According to MACE-MPA-0 (machine-learned potential), TiTaAlC (P-3m1) (P-3m1 order with 0% unlike pairs) has a volume of 14 A^3/atom. According to LDA, TiPtSe₄ (C2/m) has a volume of 20 A^3/atom. According to PBE+D3(BJ), ZrPtS₄ (P3m1) has an elastic constant C33 of 41.82 GPa, an elastic constant C44 of 10.94 GPa and a Poisson's ratio (Voigt–Reuss–Hill average) of 0.255. At the r2SCAN level, Ba₂SrSi₆N₂O₁₂ (P3) (P = 12 GPa) shows a computed band gap Eg of 5.7 eV. According to PBEsol, PtPdNi₂Si₄ (Pm) ([010] axis strained uniaxially by +0.75%) has a cell length a of 5.334 Å, a b lattice parameter of 3.443 Å, a cell parameter along the c axis of 5.776 Å, a D_calc of 8.316 g/cc, a mean nearest-neighbor separation of 2.320 Å and a shortest center-to-vertex distance in the Si coordination polyhedron of 2.296 Å. At the PBE level, an ultrathin sheet of ScVTe₁₀ (biaxially strained in plane by -1.6%) shows an electronic density of states near the Fermi level (within about 0.2 eV) of 0.392 states/eV per atom, a DOS spin polarization near EF of 34.58 %, a maximum local spin moment of 1.120 μ_B, a strain energy Es of 4.757 meV atom⁻¹ and a mean in-plane 2D stress (positive = tensile) of -1.073 N/m. According to LAK, TaSbO5 (I4mm) (at 5 GPa) (remark: doubtful) has a directional harmonic mean hole mass ⟨1/mh*⟩⁻¹ of 1.476 m_0. According to PBE, Zn₂CdO₃ (Cmc2₁) (+1% equibiaxial strain in (001)) (remark: without LO-TO splitting) has a highest phonon wavenumber at q = 0 (without LO–TO splitting) of 489 cm^-1. According to PET-OMat-S (machine-learned potential), RuCoNiAl₆ (P3̄m1) (P3̄m1-type order, 33% pairs of dissimilar atoms) has a K0 of 115 GPa. According to rev-vdW-DF2, Mo4STe7 (P3m1) has a volume of 24 A^3/atom. According to LDA, AsNbO₄ (P1̄) (remark: doubtful: it includes the strain energy of another functional's geometry) has an enthalpy of formation of -2.3 eV atom⁻¹. At the LDA level, Ti2AlC MAX phase (P63/mmc) shows an electronic density of states near the Fermi level (within about 0.2 eV) of 0.334 states/eV per atom. According to optB86b-vdW, LiMgPdHg (F4̄3m) has an enthalpy of formation of -0.4 eV atom⁻¹. According to LDA, a sheet of GaSbSe3 has a computed minimum vertical band gap of 1.154 eV. At the PBE level, Mg₂CdPCl₃ (P4/mmm) shows an enthalpy of formation of -1.1 eV atom⁻¹. According to MACE-MPA-0 (machine-learned potential), calcite CaCO3 (R-3c) (+2.25% shear strain between [1-100] and [0001]) has a strain energy Es of 0.644 meV atom⁻¹ and a shearing stress of 0.722 GPa. At the HSE06@PBE level, TlF (Pm3̄m) shows a computed band gap Eg of 1.2 eV. At the PBEsol level, fluorite-type ScH₂ (+2% equibiaxial strain in (001)) (remark: without LO-TO splitting) shows a highest phonon wavenumber at q = 0 (without LO–TO splitting) of 1190 cm^-1. At the PBE+D3(BJ) level, AlBNP (P-6m2) (+3% uniaxial strain along [11-20]) shows an average Poisson strain of -0.635 %. At the r2SCAN level, YSc4N5 (Immm) (+1.5% shear strain between [100] and [010]) shows a strain energy Es of 1.387 meV atom⁻¹ and a shearing stress of 2.439 GPa. At the SevenNet-l3i5 (machine-learned potential) level, CrFeCuIn (P4mm) (remark: not the ground state) shows an elastic constant C11 of 135.5 GPa, an elastic constant C12 of 144.0 GPa, an elastic constant C13 of 124.7 GPa, an elastic constant C33 of 193.8 GPa and an elastic constant C44 of 79.07 GPa. According to PET-OMat-S (machine-learned potential), ordered Ta₀.₅Nb₁.₅AsBi (Cm) (-3% equibiaxial strain in (010)) has a volume of 20 A^3/atom. When unstrained YVO3 (distorted perovskite, below 71 K, Pnma) is measured, the ordered moment is 1.6 μB (for V, neutron scattering). At the PBEsol level, YVO₃ (Imma) ([010] axis strained uniaxially by +2%) shows an electronic density of states near the Fermi level (within about 0.2 eV) of 0.515 states/eV per atom, a DOS spin polarization near EF of 99.13 %, a maximum local spin moment of 1.768 μ_B, a strain energy Es of 2.398 meV atom⁻¹ and an axial stress under uniaxial loading (tensile positive) of 3.744 GPa. According to r2SCAN, Ge₂Si₅C₅ (Cm) (P = 4 GPa) has a mean nearest-neighbor separation of 1.820 Å.